DFT results

formula, symmetry, system, functional, remark, result, experiment
hexagonal WMoSe4, P-6m2, -, r²SCAN+rVV10, -, cell volume per atom 20.7 Å³/atom, -
trigonal Hf2SSe3, P3m1, -1.2% [11-20] uniaxial strain, PET-OMat-S+D3(BJ) (machine-learned potential), -, cell volume per atom 23.4 Å³/atom, -
orthorhombic ZrTiH2, Pmmm, -, PW91, -, density of electronic states g(E) within roughly 0.2 eV on either side of the Fermi level 0.615 states/eV per atom; average Fermi velocity 2.783 10⁵ m/s, -
orthorhombic CrNbS4, Cmmm, -, DFT (LDA), doubtful: it includes the strain energy of another functional's geometry, formation energy -0.80 eV atom⁻¹, -
orthorhombic BaSrTi2O6, Pmm2, -, DFT-r2SCAN, -, electron effective mass 0.70 m₀, -
TiIn3O6, R3, -, SevenNet-l3i5 (machine-learned potential), without LO-TO splitting, ω_max(Γ) 470 cm-1, -
tetragonal LuNbO4, P-4m2, -, LAK, doubtful, electron effective mass 0.75 m₀, -
monoclinic Fe8Co5Ni3, P2/m, under biaxial strain of +1.6% in the (001) plane, DFT-PBE, -, net magnetization 2.04 Bohr magnetons per atom, -
hexagonal ZrTiS4, P-6m2, -, rev-vdW-DF2, doubtful, density of electronic states g(E) within roughly 0.2 eV on either side of the Fermi level 0.273 states/eV per atom, -
tetragonal Pb3SnSe4, P4mm, -, GLLB-SC, -, calculated energy band gap 0.60 eV, -
orthorhombic RuCoPtSi6, Imm2, -, DFT-r2SCAN, -, density of electronic states g(E) within roughly 0.2 eV on either side of the Fermi level 0.362 states/eV per atom, -
elpasolite K2NaAlF6, -, "(111) in-plane biaxial strain of +1.5%, no out-of-plane cell relaxation", DFT-PBE, doubtful, hole effective mass mh* harmonically averaged over directions 4.203 m₀, -
trigonal Hg8S3Se3Te2, P3m1, -, DFT (LDA), -, lowest zone-centre optic mode frequency (negative when imaginary) 11.36 cm-1, -
Hf2GeSiO8, I-4, -1% biaxial strain in the (100) plane, MACE-MPA-0 (machine-learned potential), -, elastic strain energy 2.485 meV atom⁻¹; average in-plane stress (tensile positive) -3.971 GPa, -
rhombohedral Sc5AlN6, R3, -, mBJ, -, electron effective mass 0.64 m₀, -
orthorhombic SnSi11, C222, at 12 gigapascals, GFN1-xTB (tight binding), -, cell volume per atom 15.8 Å³/atom, -
tetragonal La2TiGaO6, P4/mmm, at 20 gigapascals, PBEsol+U, -, net magnetization 0.06 Bohr magnetons per atom, -
NaMgBO3, C2/c, +1% uniaxial strain along [100], DFT-PBEsol, -, cell volume per atom 10.1 Å³/atom, "unstrained NaMgBO3 (C2/c): volume = 10.02 Å³/atom (295 K, diffraction)"
triclinic HfZrGeSiO8, P-1, -, HSE06@PBE, -, calculated minimum direct band gap 3.322 eV, -
orthorhombic Ga3N2As, Imm2, "+6.75% shear, axes [100] and [010]", DFT-PBE, -, density of electronic states g(E) within roughly 0.2 eV on either side of the Fermi level 0.046 states/eV per atom; elastic strain energy 9.353 meV atom⁻¹; stress in shear 2.963 GPa, -
orthorhombic IrCo2Ni, Pmm2, -, DFT-r2SCAN, doubtful: it includes the strain energy of another functional's geometry, formation energy -0.01 eV atom⁻¹, -
tetragonal LiIn2Ge2, I41/amd, -, WC, -, formation energy 0.03 eV atom⁻¹, -
hexagonal PbGe, P63mc, -, LAK, -, density of electronic states g(E) within roughly 0.2 eV on either side of the Fermi level 0.120 states/eV per atom, -
4H-SiC, P63mc, "ε = +3% along [0001], all other strain components zero", DFT-PBE, -, static εr 10.8, "unstrained SiC (4H, P63mc): static permittivity = 10.2"